Computed values

α-cristobalite silica by r2SCAN -> volume 14 A^3/atom; vs experimental value: volume = 14.40 Å³/atom (338 K, diffraction)
CdZn4Se4Te in Imm2, at 1.5 GPa by MACE-MPA-0+D3(BJ) (machine-learned potential) -> min. optical phonon freq. at Γ (imag. as negative) 19.15 1/cm
Ti2Co3NiAl6 intermetallic in I4mm, #107, at 6 GPa by HSE06 -> electronic DOS in a window of about ±0.4 eV centered on the Fermi energy 0.325 states/eV per atom
Ti6CSb in R-3, #148 by r2SCAN+rVV10 -> electronic DOS in a window of about ±0.2 eV centered on the Fermi energy 0.583 states/eV per atom
In2GaP3 in I-4m2, -0.75% biaxial strain in the (001) plane by PET-OMAD-S (machine-learned potential) -> volume 23 A^3/atom
LaRu2SiAs in I4mm, #107 by PET-MAD-S 1.6 (machine-learned potential) -> G_VRH 55.36 GPa, E_VRH 140.9 GPa, C11 200.9 GPa, C12 82.17 GPa, C13 71.99 GPa, C33 115.7 GPa
Cu2SnCl6 in R3 by HSE06+D3(BJ) (remark: without LO-TO splitting) -> highest optical phonon frequency at Γ 310 1/cm
Ca2HfZrSbP3 in Pm, #6, at 2 GPa by PBEsol -> min. optical phonon freq. at Γ (imag. as negative) 85.20 1/cm